First-principles data

At the DFT (PBE) level, alpha-cristobalite SiO2 shows a length of lattice vector a of 5.091 angstrom, a c-axis lattice parameter of 7.110 angstrom, a mass per unit volume of 2.165 g/cc, an average nearest-neighbor distance ⟨dNN⟩ of 1.625 angstrom, a minimum first-shell distance around Si of 1.625 angstrom and a longest Si–X distance (X = first-shell neighbor) of 1.625 angstrom. When it is measured, a = 4.969, c = 6.925 Å (α-cristobalite) and the density is 2.26 g/cm³ (cristobalite, X-ray density, phase in fly ash sintered at 1200 C, X-ray diffraction).
According to DFT (PBEsol), CuZr (Pm-3m) (remark: doubtful) has a magnetic moment per atom of 0.11 μB per atom.
According to PET-MAD-S 1.6 (machine-learned potential), SrGaAl2Si (P-3m1) (-2% axial strain in the [1-100] direction) has a strain energy per atom of 2.144 meV/atom and a uniaxial stress σ (positive in tension) of -1.418 GPa.
At the DFT-LDA level, NbP (I41md) shows a K0 of 211 GPa. When it is measured, the bulk modulus is 207 GPa (synchrotron XRD in a diamond anvil cell).